Simulation summary

Within HSE06, rock-salt InN is found to have a calculated widest gap near the Fermi level of 1.006 eV and a calculated gap between filled and empty levels of 1.006 eV. When InN (P63mc) is measured, the band gap is 0.7 eV (photoluminescence).
Within r2SCAN+D4, the neutral point defect Vac$_{Te}$ (next to 4 Hg) in tetragonal CdHg$_{3}$Te$_{4}$ (space group P$\bar{4}$m2, tetragonal) (32-atom supercell) is found to have a calculated widest gap near the Fermi level of 0.551 eV and a calculated gap between filled and empty levels of 0.551 eV.
The neutral point defect Vac$_{Zr}$ (site 2 of 2) in orthorhombic Zr$_{3}$WN$_{6}$ (space group Cmc2$_{1}$, orthorhombic) (40-atom supercell) was studied in PBEsol, where its calculated widest gap near the Fermi level equals 0.637 eV and its calculated gap between filled and empty levels equals 0.637 eV.
Within LDA, the point defect In$_{Si}$ in thortveitite-type Sc$_{2}$Si$_{2}$O$_{7}$ (on 1 of 8 sublattice sites) is found to have a calculated widest gap near the Fermi level of 4.279 eV and a calculated gap between filled and empty levels of 0.000 eV.
Cs2SrMnBr6 (space group P-3m1) was studied in HSE06, where its calculated widest gap near the Fermi level equals 4.477 eV, its calculated gap between filled and empty levels equals 4.477 eV and its largest spin moment on one atom equals 4.669 μB.
The point defect Sn$_{Sb}$ in tetragonal LiMnSb (space group P4/nmm, tetragonal) (on 1 of 8 sublattice sites) was studied in HSE06, where its calculated widest gap near the Fermi level equals 0.738 eV and its calculated gap between filled and empty levels equals 0.000 eV.
Al substituting for Sn (next to 3 S and 3 Se) in Hf2Sn2S5Se3 (space group P3m1) (1 in 6) was studied in r2SCAN+D3(BJ), where its calculated widest gap near the Fermi level equals 0.687 eV and its calculated gap between filled and empty levels equals 0.000 eV.
The point defect Fe$_{Ga}$ in beta-GaSe (space group P6$_{3}$/mmc, hexagonal) (on 1 of 16 sublattice sites) was studied in r2SCAN+D3(BJ), where its calculated widest gap near the Fermi level equals 0.464 eV and its calculated gap between filled and empty levels equals 0.070 eV. Measurements on undoped GaSe (P63/mmc) find a band gap of 2.0 eV.
Within r2SCAN, TaPO5 (space group P4/nmm) is found to have a calculated widest gap near the Fermi level of 4.411 eV and a calculated gap between filled and empty levels of 4.411 eV.
A neutral O vacancy (site 1 of 10) in TaNbV2O10 (space group P1) (28-atom cell) was studied in SOGGA (remark: doubtful), where its calculated widest gap near the Fermi level equals 1.673 eV.
The point defect Ge$_{Al}$ (site 3 of 4) in rhombohedral CdAl$_{4}$As$_{4}$S (space group R3m, rhombohedral) (on 1 of 16 sublattice sites) was studied in HSE06 (remark: doubtful), where its calculated widest gap near the Fermi level equals 1.137 eV, its net spin moment of the cell equals 0.500 μB and its largest spin moment on one atom equals 0.029 μB.
N substituting for O (site 4 of 7) in Na2ZrGe2O7 (space group P-1) (1 in 14) was studied in GW (G0W0@r2SCAN), where its calculated widest gap near the Fermi level equals 3.470 eV and its calculated gap between filled and empty levels equals 3.470 eV.
A neutral Al vacancy in Al2WO6 (space group P-31m) (27-atom cell) was studied in PBEsol, where its calculated widest gap near the Fermi level equals 2.537 eV and its calculated gap between filled and empty levels equals 0.000 eV.
trigonal SnGe$_{4}$Si$_{7}$ (space group P3m1, trigonal) was studied in PBE0 (remark: doubtful), where its calculated widest gap near the Fermi level equals 1.047 eV and its calculated gap between filled and empty levels equals 1.047 eV.
The neutral point defect Vac$_{Na}$ in cubic Na$_{3}$PoF (space group Pm$\bar{3}$m, cubic) (40-atom supercell) was studied in r2SCAN+D4, where its calculated widest gap near the Fermi level equals 2.170 eV and its calculated gap between filled and empty levels equals 0.000 eV.
Within mBJ, Mg3V2O8 (space group Cmce) is found to have a calculated widest gap near the Fermi level of 4.076 eV and a calculated gap between filled and empty levels of 4.076 eV. In experiments on it, the optical gap is 3.85 eV (fundamental absorption boundary, optical absorption).
Within HSE06, the point defect Nb$_{Te}$ in double perovskite NaMgLaTeO$_{6}$ (on 1 of 4 sublattice sites) is found to have a calculated widest gap near the Fermi level of 4.456 eV, a calculated gap between filled and empty levels of 0.491 eV, a net spin moment of the cell of 1 μB and a largest spin moment on one atom of 0.431 μB.
SrAsH (space group R3m) was studied in HSE06, where its calculated widest gap near the Fermi level equals 1.331 eV and its calculated gap between filled and empty levels equals 1.331 eV.
Within HSE06, NbW₂ReSe₈ (space group Imm2, No. 44) is found to have a calculated widest gap near the Fermi level of 1.237 eV and a calculated gap between filled and empty levels of 1.237 eV.
Within DD-RSH-CAM, B-type Sc2O3 (space group C2/m) is found to have a calculated widest gap near the Fermi level of 6.651 eV and a calculated gap between filled and empty levels of 6.651 eV. Measurements on Sc2O3 (cubic, Ia-3) find a band gap of 6.0 eV.
Ga2Al4N3P3 (space group Cm) was studied in AM05, where its calculated widest gap near the Fermi level equals 0.228 eV and its calculated gap between filled and empty levels equals 0.228 eV.
The point defect Zn$_{Mn}$ in rhombohedral Ca$_{3}$MnNiO$_{6}$ (space group R$\bar{3}$c, rhombohedral) (on 1 of 4 sublattice sites) was studied in HSE06 (remark: not the ground state), where its calculated widest gap near the Fermi level equals 2.906 eV, its calculated gap between filled and empty levels equals 1.179 eV, its net spin moment of the cell equals 19 μB and its largest spin moment on one atom equals 2.708 μB.
rhombohedral ScZn$_{3}$InO$_{6}$ (space group R3m, rhombohedral) was studied in r2SCAN, where its calculated widest gap near the Fermi level equals 1.837 eV and its calculated gap between filled and empty levels equals 1.837 eV.
Within HSE06, the point defect W$_{Nb}$ (next to 3 S and 3 Se) in trigonal Li$_{2}$Nb$_{2}$Se$_{3}$S (space group P3m1, trigonal) (on 1 of 8 sublattice sites) is found to have a calculated widest gap near the Fermi level of 0.684 eV and a calculated gap between filled and empty levels of 0.000 eV.
Within PBEsol, ilmenite-type MgGeO$_{3}$ (space group R$\bar{3}$, rhombohedral) is found to have a calculated widest gap near the Fermi level of 3.918 eV and a calculated gap between filled and empty levels of 3.918 eV. In the lab, MgGeO3 (Pbca) shows an optical gap of 5.68 eV (polycrystal, 295 K, diffuse reflectance).
Si7C2Ge5 (space group C2) was studied in vdW-DF2, where its calculated widest gap near the Fermi level equals 0.744 eV and its calculated gap between filled and empty levels equals 0.744 eV.
Within r2SCAN+D3(BJ), the point defect La$_{Y}$ in rhombohedral Y$_{6}$MoO$_{12}$ (space group R$\bar{3}$, rhombohedral) (with 8.33% lanthanum) is found to have a calculated widest gap near the Fermi level of 2.529 eV and a calculated gap between filled and empty levels of 2.529 eV.
Within HSE06, a neutral Tl interstitial in TlSbTeO6 (space group P312) (27-atom cell) is found to have a calculated widest gap near the Fermi level of 2.195 eV and a calculated gap between filled and empty levels of 0.000 eV.
Within LC-ωPBE, the neutral point defect Vac$_{Hg}$ in rhombohedral ZrHgS$_{2}$ (space group R$\bar{3}$m, rhombohedral) (28-atom supercell) is found to have a calculated widest gap near the Fermi level of 4.015 eV and a calculated gap between filled and empty levels of 4.015 eV.
tetragonal Cs$_{5}$AuO$_{2}$Se (space group P4/mmm, tetragonal) was studied in DSH, where its calculated widest gap near the Fermi level equals 3.916 eV and its calculated gap between filled and empty levels equals 3.916 eV.
The point defect Sr$_{Nb}$ in monoclinic InNbO$_{4}$ (space group P2/c, monoclinic) (on 1 of 4 sublattice sites) was studied in PBEsol+SOC, where its calculated widest gap near the Fermi level equals 2.514 eV and its calculated gap between filled and empty levels equals 0.148 eV.
triclinic Ga$_{7}$P$_{2}$As$_{2}$Sb$_{3}$ (space group P1, triclinic) was studied in HSE06, where its calculated widest gap near the Fermi level equals 0.614 eV and its calculated gap between filled and empty levels equals 0.614 eV.